Simulation summary

## ZrTiO4 (P-4m2), at 20 GPa
GW (G0W0 from PBE) results
theoretical direct band gap: 4.064 eV
experimental value: ZrTiO4 (alloy, Pbcn) at ambient pressure: band gap 3.65 eV (diffuse reflectance at room temperature)

## GeSi2O6 (C222, #21)
PET-OMAD-S (machine-learned potential) results
volume per atom: 14.7 Å³ per atom

## WMoS3Se (P3m1, #156), at 3 GPa
rev-vdW-DF2 results
volume per atom: 17.7 Å³ per atom

## W2O3S3 (Cmm2, #35), at 1 GPa
rev-vdW-DF2 results
remark: doubtful
electronic density of states near the Fermi level (within about 0.2 eV): 0.108 states/eV per atom

## CoCd intermetallic (P-6m2, #187), on the lattice of CoZn
PBEsol results
avg. NN distance r_NN: 2.531 Å
⟨d_NN⟩ (Cd site, 12-fold coordination): 2.545 Å

## SrAl2SnO6 (strontium aluminum tin oxide) (R32, #155)
PBE results
volume per atom: 10.8 Å³ per atom

## Ge9Si2C5 (Pm, #6)
PBEsol results
volume per atom: 16.5 Å³ per atom

## MgTiCrO5 (magnesium titanium chromium oxide) (P-1, #2)
PBE+U results
volume per atom: 12.8 Å³ per atom

## 2H-silver, started as hcp
SCC-DFTB (tight binding) results
volume per atom: 19.3 Å³ per atom
experimental value: volume 17.81 Å³/atom (diffraction)

## W4GeSi7 (Pm, #6)
PET-OMat-S (machine-learned potential) results
G_H: 153.3 GPa
E_VRH: 369.4 GPa

## Mg4VN4 (magnesium vanadium nitride) (P-43m, #215)
LAK results
electronic density of states near the Fermi level (within about 0.2 eV): 0.315 states/eV per atom
spin polarization near E_F: 100 %
largest local spin magnetic moment μ_spin: 1.132 μ_B

## tantalum diselenide, sheet
PBE results
electronic density of states near the Fermi level (within about 0.2 eV): 0.795 states/eV per atom

## GeZrN2 (R-3m, #166)
r2SCAN+rVV10 results
volume per atom: 12.9 Å³ per atom

## Pb2ZrSnO6 (lead zirconium tin oxide) (R3m, #160)
PBE0@PBE results
theoretical electronic band gap: 5.10 eV

## 2H-WS2 (P63/mmc), -1.5% biaxial strain in the (0001) plane
r2SCAN+rVV10 results
lowest zone-center optical phonon frequency (negative if imaginary): 25.32 cm-1

## hexagonal tungsten mononitride (P-6m2, #187), -1.5% biaxial strain in the (0001) plane
r²SCAN results
volume per atom: 10.1 Å³ per atom
experimental value: unstrained WN (P-6m2): volume 10.23 Å³/atom (diffraction)

## AlIn3O6 (aluminum indium oxide) (R3, #146), -3% biaxial strain in the (10-10) plane
PBE results
E_strained − E_unstrained: 18.83 meV per atom
direction-averaged in-plane stress σ_ip (positive for tension): -8.316 GPa

## VMoC (vanadium molybdenum carbide) (P3m1, #156), +0.5% biaxial strain in the (11-20) plane
SevenNet-l3i5 (machine-learned potential) results
volume per atom: 12.0 Å³ per atom

## In7P5As2 (R3m, #160)
MACE-MPA-0 (machine-learned potential) results
volume per atom: 27.5 Å³ per atom

## MoWTe4 (molybdenum tungsten telluride) (P-6m2, #187)
rVV10 results
elastic constant C33: 50.29 GPa
elastic constant C44: 16.77 GPa
Poisson's ratio (Hill): 0.222

## ScAl2BN4 (P3m1, #156), on the lattice of GaAl2BN4
HSE06 results
theoretical direct band gap: 3.495 eV

## TiSiC2 (Cm), at 2 GPa
HSEsol results
theoretical direct band gap: 1.663 eV

## KAu2BN2 (I4/mmm, #139)
rSCAN results
theoretical electronic band gap: 0.00 eV

## GaAlSb2 (gallium aluminum antimonide) (Pm, #6), -1.6% uniaxial strain along [010]
PBEsol results
longest Ga bond length in the first coordination shell: 2.656 Å
average transverse strain: 0.399 %